Simulation summary

At the PBE+D3(BJ) level, WSSe (P3m1, No. 156) (uniaxial ε_[11$\bar{2}$0] = +1.5%, ε$_⊥$ = 0) shows an orientationally averaged effective hole mass (harmonic average) of 0.722 m₀.

At the DFT-r2SCAN level, Hg$_4$Te$_3$Se (P$\bar{4}$3m, No. 215) shows a lattice parameter along the a axis of 6.484 Å, a ρ of 7.700 g/cc and a mean distance to the closest neighbouring atom of 2.766 Å.

At the MEAM (force field) level, MnCo$_4$Ni$_3$ (P$\bar{4}$m2, No. 115) shows a bulk modulus B of 191 GPa.

In experiments on NiAs (P63/mmc) at ambient pressure, the volume is 14.07 Å³/atom (diffraction). According to MACE-MPA-0 (machine-learned potential), nickeline (NiAs) (P63/mmc) (at 10 GPa) has an atomic volume of 13.7 A^3/atom.

Experimentally, TiTe2 (P-3m1) has a volume of 26.76 Å³/atom (diffraction). According to DFT-r2SCAN, TiTe$_2$ (titanium ditelluride) (Pa$\bar{3}$, No. 205) has an atomic volume of 27.7 A^3/atom.

According to PET-OMat-S+D3(BJ) (machine-learned potential), In$_2$Ga$_2$AsPSb$_2$ (Pm, No. 6) has a lowest zone-center optical phonon frequency (negative if imaginary) of 18.32 cm-1.

Measurements on SrFeO3 (cubic perovskite, Pm-3m) find an ordered moment of 2.7 μB (for Fe, 77 K, stoichiometric, helical order). At the DFT-PBE level, perovskite strontium ferrate(IV) ((001)-layered antiferromagnetic order) shows an electronic density of states near the Fermi level (within about 0.4 eV) of 0.281 states/eV per atom, a largest local magnetic moment (spin contribution) of 2.881 Bohr magnetons and an energy difference E − E(FM start) of 70.45 meV per Fe atom.

At the vdW-DF level, Nb$_3$WIr$_4$Si$_4$ (Pm, No. 6) (remark: doubtful: the average over energy may be far from the value at the Fermi level itself, and can even change the other way) shows an electronic density of states near the Fermi level (within about 0.4 eV) of 0.457 states/eV per atom.